Simulation summary

Ti2CN (R3m, no. 160), on the lattice of Hf2CN by DFT-r2SCAN => calculated band gap E_g 0.0 eV
cubic potassium tantalate, -2% biaxial strain in the (001) plane by HSE06@PBE => calculated band gap E_g 4.0 eV; vs measured: unstrained KTaO3 (perovskite, Pm-3m): band gap = 3.5 eV
Sc4As3P (Pm-3m, no. 221) by DFT-r2SCAN => calculated band gap E_g 0.0 eV
rock-salt ScS (Fm-3m), +0.8% uniaxial strain along [001] by DFT (LDA) => calculated band gap E_g 0.0 eV; vs measured: unstrained ScS (Fm-3m): band gap = 0 eV (a metal, no gap)
AlSb (F-43m) by HSE06@PBE => calculated band gap E_g 1.8 eV; vs measured: band gap = 1.6 eV (sphalerite, 298 K)
3C-SiC (F-43m), at 9 GPa by HSE06@PBE => calculated band gap E_g 2.3 eV; vs measured: SiC (3C, F-43m) at ambient pressure: band gap = 2.36 eV (298 K)
zinc-blende AlAs (F-43m) by B3LYP => calculated band gap E_g 3.0 eV; vs measured: band gap = 2.16 eV
rock-salt sodium fluoride, at 1.5 GPa by HSE06@PBE => calculated band gap E_g 8.7 eV; vs measured: NaF (Fm-3m) at ambient pressure: band gap = 11.5 eV